Calculated properties

Ta2O5 (Cmmm) (at 2.5 GPa) was studied in PBEsol, where its longest O bond length in the first coordination shell equals 2.187 Å and its volume strain εV equals -1.058 %.
tetragonal Al11Ni2TaTi2 (P4mm, tetragonal) (+3% equibiaxial strain in (100)) was studied in PBE, where its DOS within ~0.4 eV of EF equals 0.431 states/eV per atom, its strain energy per atom equals 16.03 meV/atom and its mean in-plane stress σ∥ (positive = tensile) equals 5.589 GPa.
hexagonal Al2CuNaO4 (P-6m2, hexagonal) was studied in PBE, where its cell volume per atom equals 10.8 A^3/atom.
orthorhombic MoW2NbSe8 (Pmm2, orthorhombic) (ε_[001] = -2.4%, uniaxial) was studied in rev-vdW-DF2 (remark: doubtful: the average over energy may be far from the value at the Fermi level itself, and can even change the other way), where its DOS within ~0.4 eV of EF equals 0.274 states/eV per atom.
Within LDA, AgO4I (I-42m) (-0.5% biaxial strain in the (001) plane) (remark: doubtful: the gap is so narrow that the bands may be crossed or inverted) is found to have a calculated minimum direct band gap of 0.786 eV.
Within MACE-MPA-0+D3(BJ) (machine-learned potential), wolframite-type TaScO4 is found to have a relative energy E_rel (reference: P-4m2 structure) of -130.7 meV/atom.
Within WC, monoclinic Pt5Fe3 (Pm, monoclinic) is found to have a magnetic moment of 1.25 Bohr magnetons per atom.
Cu4InGa3O8 (C2/m) was studied in LDA, where its bulk modulus B0 equals 172 GPa.
Within LDA, beta-HgS is found to have a bulk modulus B0 of 65 GPa. Experimentally, HgS (P3221) has a bulk modulus of 19.4 GPa (powder, high-pressure X-ray diffraction to 20 GPa).
Within SevenNet-l3i5 (machine-learned potential), trigonal ordered CuAl0.5Ga0.5O2 (P-3m1, trigonal) is found to have a cell volume per atom of 10.8 A^3/atom.
Within LDA, Zn3CdO4 (Cmm2) (remark: doubtful) is found to have a DOS within ~0.2 eV of EF of 0.018 states/eV per atom.
orthorhombic Ta3HfSi4 (Pmma, orthorhombic) was studied in PBEsol, where its DOS within ~0.4 eV of EF equals 0.399 states/eV per atom.
rhombohedral FeNi3 (R-3m, rhombohedral) (at 12 GPa) was studied in r²SCAN, where its calculated bandgap energy equals 0.00 eV.
MgCdZn3O5 (R3m) (+1.5% biaxial strain in the (10-10) plane) was studied in SevenNet-l3i5+D3(BJ) (machine-learned potential), where its cell volume per atom equals 13.1 A^3/atom.
Within optB88-vdW, beta′-RuTa (at 3 GPa) is found to have a calculated bandgap energy of 0.00 eV.
D023 Pd3Mn (I4/mmm, tetragonal) (magnetic ordering: ferromagnetic) was studied in PBEsol, where its max. atomic spin moment ms equals 3.883 μ_B. As measured, Pd3Mn (I4/mmm) has an ordered moment of 4 μB (for Mn, give or take 0.2, by neutron diffraction, on a polycrystal).